Computed values

r²SCAN gives bismuth nickelate (space group P2_1/c, no. 14) a largest atomic moment of 1.62 μB and a lead of parallel spins over the best other order of -24 meV per magnetic atom. In experiments on BiNiO3 (P-1), the ordered moment is 1.76 μB (for Ni, 5 K, neutron powder diffraction).
r2SCAN+U gives WOF3 (space group P212121) a largest atomic moment of 0.42 μB, a magnetisation of 0.00 T and a lead of parallel spins over the best other order of -3 meV per magnetic atom.
r2SCAN+rVV10 gives NiNb4Te4 (space group Pbam, no. 55) (remark: the magnetic order is undecided) a largest atomic moment of 0.39 μB, a magnetisation of 0.00 T, a size of the spin polarisation at Fermi level of 0.00 % and a lead of parallel spins over the best other order of -4 meV per magnetic atom.
r²SCAN predicts that Pb4MnTi3O12 (space group I4mm) (remark: the magnetic order is undecided) has a largest atomic moment of 2.34 μB, a magnetisation of 0.14 T and a lead of parallel spins over the best other order of 0.0 meV per magnetic atom.
r²SCAN predicts that Fe11Co12B6 (space group Fm-3m, no. 225) has a largest atomic moment of 3.06 μB, a magnetisation of 1.91 T, a size of the spin polarisation at Fermi level of 66 % and a lead of parallel spins over the best other order of 89 meV per magnetic atom.
r²SCAN gives Mn3CoNi2 (space group P-3m1, no. 164) a largest atomic moment of 3.57 μB, a magnetisation of 2.24 T, a size of the spin polarisation at Fermi level of 100 % and a lead of parallel spins over the best other order of 138 meV per magnetic atom.
r2SCAN+U gives PbNiO3 (space group R-3) a largest atomic moment of 1.70 μB, a magnetisation of 0.00 T and a lead of parallel spins over the best other order of -4 meV per magnetic atom.
r²SCAN gives ZrTi2 (space group Cmcm, no. 63) (remark: the magnetic order is undecided) a largest atomic moment of 0.45 μB, a magnetisation of 0.00 T, a size of the spin polarisation at Fermi level of 0.00 % and a lead of parallel spins over the best other order of -1.7 meV per magnetic atom.